Calculated properties

Ba2Ag2AsSb in P-6m2 by PET-MAD-S 1.6+D3(BJ) (machine-learned potential) => arithmetic mean of the Voigt and Reuss shear moduli 31.83 GPa, polycrystalline Young's modulus (Hill) 78.18 GPa, elastic stiffness constant C$_{11}$ 103.9 GPa, elastic stiffness constant C$_{12}$ 32.87 GPa, elastic stiffness constant C$_{13}$ 25.36 GPa, elastic stiffness constant C$_{33}$ 67.67 GPa
Co2Pd5AuNi6 in C2 by PET-OMat-S (machine-learned potential) => arithmetic mean of the Voigt and Reuss shear moduli 63.51 GPa, polycrystalline Young's modulus (Hill) 169.8 GPa, highest zone-center phonon frequency of the computed cell 257.5 cm⁻¹, energy relative to the composition-weighted average of CoPd$_3$Ni$_3$ and CoAu$_3$Ni$_3$ in their Imm2 forms -8.038 meV per atom, Voigt-Reuss-Hill Poisson ratio ν$_{VRH}$ 0.337, polycrystalline P-wave velocity 4.867 km/s
monoclinic Pd$_2$PtCu$_2$ in Pm by EAM (force field) => arithmetic mean of the Voigt and Reuss shear moduli 47.51 GPa, polycrystalline Young's modulus (Hill) 130.6 GPa, highest zone-center phonon frequency of the computed cell 240.1 cm⁻¹, energy relative to the composition-weighted average of Pt$_3$Cu$_2$ and Pd$_3$Cu$_2$ in their R$\bar{3}$m forms 13.47 meV per atom, Voigt-Reuss-Hill Poisson ratio ν$_{VRH}$ 0.374, polycrystalline P-wave velocity 4.279 km/s
Ti5Cu2Ni in I4/mmm by MACE-MPA-0 (machine-learned potential) => arithmetic mean of the Voigt and Reuss shear moduli 39.73 GPa, polycrystalline Young's modulus (Hill) 107.5 GPa, highest zone-center phonon frequency of the computed cell 242.1 cm⁻¹, Voigt-Reuss-Hill Poisson ratio ν$_{VRH}$ 0.353, polycrystalline P-wave velocity 5.373 km/s, transverse sound velocity v$_t$ of the polycrystalline aggregate 2.562 km/s
orthorhombic RbKCdSi in Amm2 by PET-OMat-S (machine-learned potential) => arithmetic mean of the Voigt and Reuss shear moduli 7.42 GPa, polycrystalline Young's modulus (Hill) 18.79 GPa, highest zone-center phonon frequency of the computed cell 284.1 cm⁻¹, Voigt-Reuss-Hill Poisson ratio ν$_{VRH}$ 0.266, polycrystalline P-wave velocity 2.764 km/s, transverse sound velocity v$_t$ of the polycrystalline aggregate 1.561 km/s
Ba4Mg4SiGe3 in Pm by r²SCAN => arithmetic mean of the Voigt and Reuss shear moduli 21.18 GPa, polycrystalline Young's modulus (Hill) 52.33 GPa, energy relative to the composition-weighted average of BaMgSi and BaMgGe in their Pnma forms 0.092 meV per atom, Voigt-Reuss-Hill Poisson ratio ν$_{VRH}$ 0.236, polycrystalline P-wave velocity 3.741 km/s, transverse sound velocity v$_t$ of the polycrystalline aggregate 2.200 km/s
tetragonal Au$_3$Ag$_5$ in I$\bar{4}$m2 by SevenNet-0 (machine-learned potential) => arithmetic mean of the Voigt and Reuss shear moduli 12.84 GPa, polycrystalline Young's modulus (Hill) 36.96 GPa, elastic stiffness constant C$_{11}$ 116.1 GPa, elastic stiffness constant C$_{12}$ 94.92 GPa, elastic stiffness constant C$_{13}$ 93.73 GPa, elastic stiffness constant C$_{33}$ 113.3 GPa
TaMo7W in Imm2 by EAM (force field) => arithmetic mean of the Voigt and Reuss shear moduli 118.9 GPa, polycrystalline Young's modulus (Hill) 310.7 GPa, highest zone-center phonon frequency of the computed cell 249.9 cm⁻¹, energy relative to the composition-weighted average of TaW$_8$ and TaMo$_8$ in their I4/mmm forms -1.461 meV per atom, Voigt-Reuss-Hill Poisson ratio ν$_{VRH}$ 0.306, polycrystalline P-wave velocity 5.948 km/s
monoclinic ordered In$_{0.125}$Ga$_{0.875}$P$_{0.75}$As$_{0.25}$ in Cm by GFN1-xTB (tight binding) => arithmetic mean of the Voigt and Reuss shear moduli 36.11 GPa, polycrystalline Young's modulus (Hill) 92.01 GPa, Voigt-Reuss-Hill Poisson ratio ν$_{VRH}$ 0.274, empirical Vickers hardness estimate 5.453 GPa
tetragonal Ti$_2$WB$_2$ in P4/mbm by PET-OMat-S (machine-learned potential) => arithmetic mean of the Voigt and Reuss shear moduli 160.3 GPa, polycrystalline Young's modulus (Hill) 390.6 GPa, elastic stiffness constant C$_{11}$ 461.7 GPa, elastic stiffness constant C$_{12}$ 108.2 GPa, elastic stiffness constant C$_{13}$ 139.9 GPa, elastic stiffness constant C$_{33}$ 384.6 GPa
orthorhombic Ca$_2$SnS$_2$O$_2$ in Pbam by MACE-MPA-0 (machine-learned potential) => arithmetic mean of the Voigt and Reuss shear moduli 27.81 GPa, polycrystalline Young's modulus (Hill) 74.11 GPa, highest zone-center phonon frequency of the computed cell 443.8 cm⁻¹, Voigt-Reuss-Hill Poisson ratio ν$_{VRH}$ 0.332, polycrystalline P-wave velocity 5.426 km/s, transverse sound velocity v$_t$ of the polycrystalline aggregate 2.719 km/s
trigonal Ti$_3$TaSn$_2$ in P$\bar{3}$m1 by SevenNet-l3i5 (machine-learned potential) => arithmetic mean of the Voigt and Reuss shear moduli 24.46 GPa, polycrystalline Young's modulus (Hill) 68.53 GPa, elastic stiffness constant C$_{11}$ 175.2 GPa, elastic stiffness constant C$_{12}$ 129.2 GPa, elastic stiffness constant C$_{13}$ 67.52 GPa, elastic stiffness constant C$_{33}$ 169.8 GPa
tetragonal LaRh$_2$Si$_2$N in I4/mmm by PET-OMat-S (machine-learned potential) => arithmetic mean of the Voigt and Reuss shear moduli 71.33 GPa, polycrystalline Young's modulus (Hill) 186.0 GPa, elastic stiffness constant C$_{11}$ 214.3 GPa, elastic stiffness constant C$_{12}$ 123.1 GPa, elastic stiffness constant C$_{13}$ 113.7 GPa, elastic stiffness constant C$_{33}$ 308.1 GPa
monoclinic NbVO$_5$ in P2$_1$/m by CHGNet 0.3.0 (machine-learned potential) => arithmetic mean of the Voigt and Reuss shear moduli 25.58 GPa, polycrystalline Young's modulus (Hill) 70.82 GPa, Voigt-Reuss-Hill Poisson ratio ν$_{VRH}$ 0.384, polycrystalline P-wave velocity 5.943 km/s, transverse sound velocity v$_t$ of the polycrystalline aggregate 2.576 km/s, θ$_D$^el 361.4 K
monoclinic Ca$_4$Cu$_3$NiSi$_8$ in C2/m by PET-OMat-S (machine-learned potential) => arithmetic mean of the Voigt and Reuss shear moduli 28.62 GPa, polycrystalline Young's modulus (Hill) 75.40 GPa, highest zone-center phonon frequency of the computed cell 355.5 cm⁻¹, energy relative to the composition-weighted average of CaNiSi$_2$ and CaCuSi$_2$ in their P63/mmc forms -5.283 meV per atom, Voigt-Reuss-Hill Poisson ratio ν$_{VRH}$ 0.317, polycrystalline P-wave velocity 5.448 km/s
Mo12Co3Ir in Fm-3 by PET-OMat-S (machine-learned potential) => arithmetic mean of the Voigt and Reuss shear moduli 92.00 GPa, polycrystalline Young's modulus (Hill) 246.2 GPa, highest zone-center phonon frequency of the computed cell 284.8 cm⁻¹, energy relative to the composition-weighted average of Mo$_3$Ir and Mo$_3$Co in their Pm$\bar{3}$n forms -1.141 meV per atom, Voigt-Reuss-Hill Poisson ratio ν$_{VRH}$ 0.338, polycrystalline P-wave velocity 5.927 km/s
BaCa3Sb2O in I4mm by MACE-MPA-0 (machine-learned potential) => arithmetic mean of the Voigt and Reuss shear moduli 24.62 GPa, polycrystalline Young's modulus (Hill) 61.29 GPa, elastic stiffness constant C$_{11}$ 78.61 GPa, elastic stiffness constant C$_{12}$ 30.91 GPa, elastic stiffness constant C$_{13}$ 20.89 GPa, elastic stiffness constant C$_{33}$ 61.91 GPa
rhombohedral YTiO$_3$ in R3c by MACE-MPA-0 (machine-learned potential) => arithmetic mean of the Voigt and Reuss shear moduli 49.81 GPa, polycrystalline Young's modulus (Hill) 134.5 GPa, highest zone-center phonon frequency of the computed cell 481.3 cm⁻¹, energy relative to the composition-weighted average of Ti$_2$O$_3$ and Y$_2$O$_3$ in their R$\bar{3}$c forms 34.12 meV per atom, Voigt-Reuss-Hill Poisson ratio ν$_{VRH}$ 0.351, polycrystalline P-wave velocity 6.540 km/s
MgLaAg2 in P63/mmc by PET-OMat-S (machine-learned potential) => arithmetic mean of the Voigt and Reuss shear moduli 17.32 GPa, polycrystalline Young's modulus (Hill) 46.98 GPa, elastic stiffness constant C$_{11}$ 79.81 GPa, elastic stiffness constant C$_{12}$ 49.86 GPa, elastic stiffness constant C$_{13}$ 37.01 GPa, elastic stiffness constant C$_{33}$ 83.52 GPa
monoclinic Fe$_3$Pt$_4$Ni$_2$ in C2/m by SevenNet-0 (machine-learned potential) => arithmetic mean of the Voigt and Reuss shear moduli 42.04 GPa, polycrystalline Young's modulus (Hill) 117.7 GPa, Voigt-Reuss-Hill Poisson ratio ν$_{VRH}$ 0.400, polycrystalline P-wave velocity 4.142 km/s, transverse sound velocity v$_t$ of the polycrystalline aggregate 1.688 km/s, θ$_D$^el 240.0 K
monoclinic ordered Cu$_2$SiSe$_{0.5}$S$_{2.5}$ in Cm by PET-OMAD-S (machine-learned potential) => arithmetic mean of the Voigt and Reuss shear moduli 34.98 GPa, polycrystalline Young's modulus (Hill) 92.49 GPa, highest zone-center phonon frequency of the computed cell 539.0 cm⁻¹, energy relative to the composition-weighted average of Cu$_2$SiS$_3$ and Cu$_2$SiSe$_3$ in their Cmc21 forms 2.103 meV per atom, Voigt-Reuss-Hill Poisson ratio ν$_{VRH}$ 0.322, polycrystalline P-wave velocity 5.549 km/s
rhombohedral Cu$_4$Al$_3$ in R3m by EAM (force field) => arithmetic mean of the Voigt and Reuss shear moduli 56.70 GPa, polycrystalline Young's modulus (Hill) 151.2 GPa, elastic stiffness constant C$_{11}$ 241.2 GPa, elastic stiffness constant C$_{12}$ 106.6 GPa, elastic stiffness constant C$_{13}$ 91.05 GPa, elastic stiffness constant C$_{33}$ 301.3 GPa
Gd2S3-type scandium sesquioxide in Pnma by MACE-MPA-0 (machine-learned potential) => arithmetic mean of the Voigt and Reuss shear moduli 62.66 GPa, polycrystalline Young's modulus (Hill) 163.2 GPa, Voigt-Reuss-Hill Poisson ratio ν$_{VRH}$ 0.302, polycrystalline P-wave velocity 7.173 km/s, transverse sound velocity v$_t$ of the polycrystalline aggregate 3.821 km/s, θ$_D$^el 577.3 K; vs observed: Sc2O3 (Ia-3): shear modulus 90.5 GPa (on a polycrystal), Poisson's ratio 0.288 (polycrystal, 99.8% dense, ultrasonic pulse-echo), longitudinal speed of sound 8.8 km/s (at room temperature, by ultrasonic pulse-echo, on a polycrystal), transverse speed of sound 4.801 km/s (polycrystal, 99.8% dense, ultrasonic pulse-echo); Sc2O3 (cubic, Ia-3): Young's modulus 220 GPa (293 K)
Ag2Zn2AlGaSe6 in P1 by PET-OMAD-S (machine-learned potential) => arithmetic mean of the Voigt and Reuss shear moduli 21.40 GPa, polycrystalline Young's modulus (Hill) 57.29 GPa, highest zone-center phonon frequency of the computed cell 370.7 cm⁻¹, energy relative to the composition-weighted average of AgZnGaSe$_3$ and AgZnAlSe$_3$ in their Cm forms 0.288 meV per atom, Voigt-Reuss-Hill Poisson ratio ν$_{VRH}$ 0.339, polycrystalline P-wave velocity 4.039 km/s